Simulation summary

According to HSE06+D3, ScSeF (C2/m) (+0.75% biaxial strain in the (001) plane) has a V/N of 18.0 Å³/atom. At the B1WC level, BaAl2ZrO6 (P-3m1) shows a calculated E$_{g}$ of 3.58 eV. At the DFT-r2SCAN level, Tl$_{4}$Au$_{4}$Se$_{2}$TeS (Imm2, #44) shows a heat of formation of -0.28 eV atom⁻¹. At the DSH level, K3AlP2 (Ibam) shows a calculated minimum direct energy gap of 2.049 eV. According to DFT (LDA), TiTa$_{2}$Nb$_{5}$ (I4/mmm, #139) (same cell size and shape as TiTa$_{2}$W$_{5}$) has an electronic density of states near the Fermi level (within about 0.2 eV) of 1.406 states/eV per atom. At the DFT-HSE06 level, Al$_{2}$B$_{4}$As$_{3}$Sb$_{3}$ (P3m1, #156) shows a calculated E$_{g}$ of 1.07 eV. At the DFT-PBEsol level, KSrRhF$_{6}$ (P312, #149) (+1% isotropic strain within the (11$\bar{2}$0) plane) shows a strain energy E$_{s}$ of 0.595 meV/atom and a mean in-plane normal stress in the tension-positive convention of 0.581 GPa. According to DFT-r2SCAN, La$_{2}$Cu$_{2}$GeSi (P4mm, #99) (same cell size and shape as La$_{2}$Ru$_{2}$GeSi) has an electronic density of states near the Fermi level (within about 0.2 eV) of 0.449 states/eV per atom, a free-carrier plasma energy averaged over all directions of 2.333 eV, a free-carrier plasma energy in the ab plane of 2.742 eV, an unscreened plasma frequency along c of 1.134 eV, a ρ$_{0λ}$ averaged over transport directions of 44.43 10⁻¹⁶ Ω m² and a resistivity–mean free path product in the basal plane of 33.63 10⁻¹⁶ Ω m². According to DFT-PBEsol, HfGeO$_{4}$ (hafnium germanate) (I4$_{1}$/amd, #141) has a hole effective mass m$_{h}$* harmonically averaged over directions of 2.378 m_0, an isotropic shear modulus μ (Hill approximation) of 89.65 GPa, a Young's modulus E in the Hill approximation of 235.8 GPa, a c$_{11}$ of 374.6 GPa, a c$_{12}$ of 80.57 GPa and a c$_{13}$ of 143.2 GPa. According to DFT-PBEsol, SnWSSe$_{3}$ (P3m1, #156) (same cell size and shape as TiWSSe$_{3}$) has an electronic density of states near the Fermi level (within about 0.2 eV) of 0.248 states/eV per atom. According to DFT-HSE06, TiRhNiCu (Pmmm, #47) (remark: without LO-TO splitting) has a highest phonon wavenumber at q = 0 (without LO–TO splitting) of 265 cm-1. According to PBEsol+DMFT, Ni$_{4}$Zn$_{3}$Al (I4/mmm, #139) has a long-time d-shell moment in the paramagnet (maximum over sites) of 0.041 Bohr magnetons, a maximum instantaneous local moment of a d shell of 0.922 Bohr magnetons and a m*/m$_{band}$ of 1.224. According to DFT-PBEsol, Al2GaInN4 (No. 121) (under biaxial strain of +2.4% in the (001) plane, other dimensions fixed) (remark: without LO-TO splitting) has a highest phonon wavenumber at q = 0 (without LO–TO splitting) of 618 cm-1. According to DFT-r2SCAN, K$_{2}$ZnGeO$_{4}$ (I$\bar{4}$, #82) (remark: without LO-TO splitting) has a highest phonon wavenumber at q = 0 (without LO–TO splitting) of 779 cm-1. When K2ZnGeO4 (Pca21) is measured, the highest zone-centre phonon is 801.5 cm⁻¹ (powder, Raman). According to DFT-HSE06, Sn$_{2}$TeS$_{2}$ (C2/m, #12) (remark: doubtful: it includes the strain energy of another functional's geometry) has an E$_{mix}$ (ref. Sn$_{2}$Te$_{3}$ and Sn$_{2}$S$_{3}$, both P$\bar{3}$m1) of 15.89 meV/atom. According to DFT-PBEsol, MoAl$_{5}$ (P6$_{3}$22, #182) has a V/N of 15.2 Å³/atom. Experiment gives it a volume of 15.43 Å³/atom (diffraction). At the HSE12s level, Zn$_{2}$Sb (P6$_{3}$/mmc, #194) (same cell size and shape as Au$_{2}$Sb) shows an electronic density of states near the Fermi level (within about 0.2 eV) of 0.408 states/eV per atom. According to HISS, SrAlGaPo$_{4}$ (I222, #23) has a calculated E$_{g}$ of 1.07 eV. According to evGW0@r2SCAN, Ca$_{2}$PF (Pmmn, #59) (+2% isotropic strain within the (001) plane) has a calculated E$_{g}$ of 2.76 eV. According to DFT-r2SCAN, MgCdSi$_{2}$Sb$_{2}$P$_{2}$ (C2, #5) (remark: doubtful) has an orientationally averaged electronic relative permittivity ε$_{r}$,∞ of 10.85 and a zero-frequency electronic refractive index (directional average) of 3.294. According to DFT-r2SCAN, ordered Sn$_{0.375}$Ge$_{0.25}$Si$_{0.375}$ (P3m1, #156) (external pressure of 1 GPa) has a (V − V$_{0}$)/V$_{0}$ of -1.618 %. According to DFT (LDA), MgTe (magnesium telluride) (P4$_{2}$/mnm, #136) has a calculated minimum direct energy gap of 2.204 eV. Experimentally, MgTe (F-43m) has a band gap of 3.6 eV. According to HISS, V$_{4}$MoAl (P4/mmm, #123) (external pressure of 6 GPa) has a V/N of 13.2 Å³/atom. At the PET-OMat-S+D3(BJ) (machine-learned potential) level, RbAuC$_{2}$ (P4/mmm, #123) (uniaxially strained by -3% along [001]) shows a V/N of 25.5 Å³/atom. At the DFT-PBEsol level, ZrCu$_{2}$In (Fm$\bar{3}$m, #225) shows a lowest ω$_{opt}$(Γ) (< 0 if imaginary) of 133.7 cm-1. According to SevenNet-l3i5 (machine-learned potential), YRhC2 (C2) has a V/N of 13.5 Å³/atom. According to DFT-PBEsol, Na$_{2}$CdSiS$_{2}$Se$_{2}$ (Fmm2, #42) has a lowest ω$_{opt}$(Γ) (< 0 if imaginary) of 43.35 cm-1. At the rVV10 level, Heusler MgPd$_{2}$In (same cell size and shape as TiPd$_{2}$In) shows an electronic density of states near the Fermi level (within about 0.2 eV) of 0.389 states/eV per atom and a Fermi velocity averaged over the Fermi surface of 9.454 10⁵ m/s. According to DFT-r2SCAN, Ti$_{3}$Ga$_{5}$ (Pmmm, #47) has a lattice parameter along the a axis of 3.831 Å, a b-axis length of 3.993 Å, a c-axis lattice parameter of 8.077 Å, a density of 6.615 g/cm^3 and a mean nearest-neighbour distance of 2.696 Å. According to AM05, Zr$_{2}$BiSb (R3m, #160) (under uniaxial strain of -2.25% in the [0001] direction, other dimensions fixed) has an electronic density of states near the Fermi level (within about 0.2 eV) of 0.297 states/eV per atom and a Fermi velocity averaged over the Fermi surface of 2.999 10⁵ m/s. According to rVV10, CCl$_{2}$F$_{2}$ (dichlorodifluoromethane) (Fdd2, #43) (external pressure of 1.5 GPa) has a V/N of 17.1 Å³/atom. At the RS-DDH level, HgGaBr$_{4}$ (P$\bar{1}$, #2) shows a calculated minimum direct energy gap of 4.194 eV.